{"formula": "Al3RhO6", "sg": "Cm", "xc": "r2SCAN+rVV10", "mean atomic volume [Å^3/atom]": 10}
{"formula": "SnSiO3", "sg": "Pm-3m", "xc": "GGA-PBE", "mean atomic volume [Å^3/atom]": 10}
{"formula": "Li2CO3", "sg": "Cm", "xc": "r²SCAN", "mean atomic volume [Å^3/atom]": 9, "experiment": "Li2CO3 (C2/c): volume 9.73 Å³/atom (diffraction)"}
{"formula": "NaKO", "sg": "P-1", "xc": "r²SCAN", "mean atomic volume [Å^3/atom]": 18}
{"formula": "PtRhGe", "sg": "P-62m", "xc": "r²SCAN", "mean atomic volume [Å^3/atom]": 15}
{"formula": "MnBi2Na2Te5", "sg": "P2/m", "xc": "r²SCAN", "mean atomic volume [Å^3/atom]": 33}
{"formula": "SnCs2I6", "sg": "Fm-3m", "xc": "GGA-PBE", "mean atomic volume [Å^3/atom]": 49, "experiment": "volume 43.67 Å³/atom (293 K, diffraction)"}
{"formula": "Ir9Y2La", "sg": "R-3m", "xc": "r²SCAN", "mean atomic volume [Å^3/atom]": 18}
{"formula": "MnMo2O8", "sg": "P-1", "xc": "r2SCAN+U", "mean atomic volume [Å^3/atom]": 11}
{"formula": "Ir3OsSr2", "sg": "P6_3/mmc", "xc": "r²SCAN", "mean atomic volume [Å^3/atom]": 19}
{"formula": "Tl3AgSe2O6", "sg": "P-3m1", "xc": "r2SCAN+rVV10", "mean atomic volume [Å^3/atom]": 18}
{"formula": "SnLu2CaO6", "sg": "P-1", "xc": "GGA-PBE", "mean atomic volume [Å^3/atom]": 14}
{"formula": "BaK4O3", "sg": "Imm2", "xc": "HSE06", "mean atomic volume [Å^3/atom]": 24}
{"formula": "NaOH·4H2O", "sg": "Imm2", "xc": "r2SCAN+rVV10", "mean atomic volume [Å^3/atom]": 9}
{"formula": "PuSrO4", "sg": "C2/m", "xc": "r²SCAN", "mean atomic volume [Å^3/atom]": 14}
{"formula": "TaLiS3", "sg": "Cm", "xc": "r²SCAN", "mean atomic volume [Å^3/atom]": 20}